zinc-blende GaAs (F-43m) / GW (G₀W₀@PBEsol) / calculated bandgap 1.2 eV [measured: band gap = 1.42 eV (sphalerite, 298 K)]
KLiTe (P4/nmm) / GW (G₀W₀@PBEsol) / calculated bandgap 3.8 eV
diamond cubic Si / GW (G₀W₀@PBE) / calculated bandgap 1.1 eV [measured: band gap = 1.12 eV (diamond cubic, 300 K, absorptance spectroscopy with Tauc analysis)]
cubic Li₃AuO (Pm3̄m) / PBEsol / calculated bandgap 0.8 eV
tetragonal ZrGeSb (P4/nmm), constrained to the TiGeSb lattice / PBEsol / calculated bandgap 0.0 eV
monoclinic Mg₃As₂ (C2/m) / HSE06@PBE / calculated bandgap 1.5 eV [measured: Mg3As2 (cubic, Ia-3): band gap = 2.6 eV]
tetragonal BPSe₄ (I4̄) / PBEsol / calculated bandgap 0.9 eV
rhombohedral BaCO₃ (R3m), uniaxial strain ∥ [0001]: +1.5% / PBE / calculated bandgap 4.4 eV
low quartz (SiO₂) / HSE06@PBE / calculated bandgap 7.7 eV [measured: band gap = 9.0 eV (quartz, approximate)]
hexagonal AgCuAl₂ (P6̄m2) / LDA / calculated bandgap 0.0 eV
cubic BN (F4̄3m) / GW (G₀W₀@PBE) / calculated bandgap 6.1 eV [measured: band gap = 6.4 eV (cubic)]
SrHgO2 (R-3m) / PBEsol / calculated bandgap 2.3 eV
trigonal ScInN₂ (P3m1) / GW (G₀W₀@PBE) / calculated bandgap 1.9 eV
trigonal V₂CN (P3m1), constrained to the Nb₂CN lattice / PW91 / calculated bandgap 0.0 eV
trigonal GaAl₃N₄ (P3m1) / PBE0 / calculated bandgap 5.4 eV [measured: Al0.75Ga0.25N (alloy, wurtzite, P63mc): band gap = 5.25 eV (film, 300 K, deep-UV photoluminescence)]
WC-type NbN, uniaxial strain ∥ [112̄0]: +1% / PBE / calculated bandgap 0.0 eV [measured: unstrained NbN (phase not stated): band gap = 0 eV (a metal, no gap)]